First-principles data

Task: estimate the r2SCAN result for NaAgF2 in R-3m.
Answer: ion-clamped dielectric constant (r²SCAN) 2.68

Task: estimate the r2SCAN result for InVO4 in Cmmm.
Answer: ion-clamped dielectric constant (r²SCAN) 7.57

Task: estimate the r2SCAN result for Ga3VO7 in R3m.
Answer: ion-clamped dielectric constant (r²SCAN) 3.88

Q: What does r2SCAN give for BiNbO4 in Cmc2_1?
A: The ion-clamped dielectric constant (r²SCAN) is 5.45.

Q: What does r2SCAN give for ScF3 in P3_121?
A: The ion-clamped dielectric constant (r²SCAN) is 2.45.

Task: estimate the r2SCAN result for BiGaO3 in P4mm.
Answer: ion-clamped dielectric constant (r²SCAN) 5.33

Q: What does r2SCAN give for Ca5ZnO6 in C2/m?
A: The ion-clamped dielectric constant (r²SCAN) is 3.74.

Task: estimate the r2SCAN result for ScIn(BO3)2 in R-3.
Answer: ion-clamped dielectric constant (r²SCAN) 3.54

Q: What does r2SCAN give for Cs4Cu3AuTe14Se2 in P1?
A: The ion-clamped dielectric constant (r²SCAN) is 13.77.

Task: estimate the r2SCAN result for CaC2 in P-1.
Answer: ion-clamped dielectric constant (r²SCAN) 7.01

Q: What does r2SCAN give for Cs10CrAs14O4I2 in P1?
A: The ion-clamped dielectric constant (r²SCAN) is 4.24.

Q: What does r2SCAN give for Mg2NbN3 in Cmcm?
A: The ion-clamped dielectric constant (r²SCAN) is 8.99.

Q: What does r2SCAN give for AlPO4 in P4_2/mmc?
A: The ion-clamped dielectric constant (r²SCAN) is 2.01.
Experiment gives AlPO4 (P3221) an electronic permittivity of 2.32 (in the basal plane, optical value quoted from Weber's handbook).

Task: estimate the r2SCAN result for LaMgGaTe4 in Pnma.
Answer: ion-clamped dielectric constant (r²SCAN) 7.51

Q: What does r2SCAN give for post-aragonite CaCO3 in Pmmn?
A: The ion-clamped dielectric constant (r²SCAN) is 3.03.
As measured, CaCO3 (R-3c) has an electronic permittivity of 2.63 (in the basal plane, infrared reflectance).

Q: What does r2SCAN give for CsNaPdTe2 in Cmc2_1?
A: The ion-clamped dielectric constant (r²SCAN) is 7.12.

Task: estimate the r2SCAN result for Sb2Si3S6 in P-1.
Answer: ion-clamped dielectric constant (r²SCAN) 6.10

Q: What does r2SCAN give for B14Se5 in Cm?
A: The ion-clamped dielectric constant (r²SCAN) is 6.29.

Task: estimate the r2SCAN result for Ca2SiO4 in Fd-3m.
Answer: ion-clamped dielectric constant (r²SCAN) 3.20

Task: estimate the r2SCAN result for SrScAlTiO6 in P2_1/c.
Answer: ion-clamped dielectric constant (r²SCAN) 3.58

Task: estimate the r2SCAN result for CaSO4 in P2_13.
Answer: ion-clamped dielectric constant (r²SCAN) 2.21
Measurements on CaSO4 (anhydrite, Cmcm) find an electronic permittivity of 2.5 (polycrystal, optical frequencies).

Q: What does r2SCAN give for rock-salt MgSe in Fm-3m?
A: The ion-clamped dielectric constant (r²SCAN) is 5.76.
In experiments on MgSe (Fm-3m), the electronic permittivity is 5.95 (rock-salt).

Task: estimate the r2SCAN result for Li2Ba2O3 in I4/mmm.
Answer: ion-clamped dielectric constant (r²SCAN) 3.66

Q: What does r2SCAN give for MgAl2O4 in I-4?
A: The ion-clamped dielectric constant (r²SCAN) is 2.62.
Measurements on MgAl2O4 (Fd-3m) find an electronic permittivity of 2.96 (square of refractive index).

Task: estimate the r2SCAN result for GeS2 in C2/c.
Answer: ion-clamped dielectric constant (r²SCAN) 6.39

Q: What does r2SCAN give for BeP2O6 in I-42d?
A: The ion-clamped dielectric constant (r²SCAN) is 2.37.

Q: What does r2SCAN give for AlN in Pa-3?
A: The ion-clamped dielectric constant (r²SCAN) is 5.23.
Experimentally, AlN (P63mc) has an electronic permittivity of 4.6.

Task: estimate the r2SCAN result for Ba2SrCa2(BO3)3Cl in C2221.
Answer: ion-clamped dielectric constant (r²SCAN) 3.03

Task: estimate the r2SCAN result for Nb2WO5I6 in C2.
Answer: ion-clamped dielectric constant (r²SCAN) 7.03

Q: What does r2SCAN give for ZnAl2Se4 in Cm?
A: The ion-clamped dielectric constant (r²SCAN) is 4.75.

Task: estimate the r2SCAN result for ilmenite NaSbO3.
Answer: ion-clamped dielectric constant (r²SCAN) 3.10

Q: What does r2SCAN give for Ag2HgZnCl4 in I-42m?
A: The ion-clamped dielectric constant (r²SCAN) is 3.65.